DFT results

When GdScO3 (Pnma) is measured, the longitudinal speed of sound is 6.567 km/s and the transverse speed of sound is 3.554 km/s. Within rigid-ion Morse (force field), GdScO<sub>3</sub> (space group P2<sub>1</sub>/m) is found to have a shear modulus (Hill average) of 46.64 GPa, a Young's modulus (Hill average) of 118.0 GPa, a Poisson's ratio (Hill average) of 0.265, a longitudinal speed of sound in a polycrystal of 5.007 km/s, a transverse speed of sound in a polycrystal of 2.832 km/s and an elastic Debye temperature of 386.4 K.
Within GAM, Ni<sub>5</sub>InSn<sub>2</sub> (space group Cmmm) is found to have a density of states within about 0.4 eV of the Fermi level of 0.610 states/eV per atom.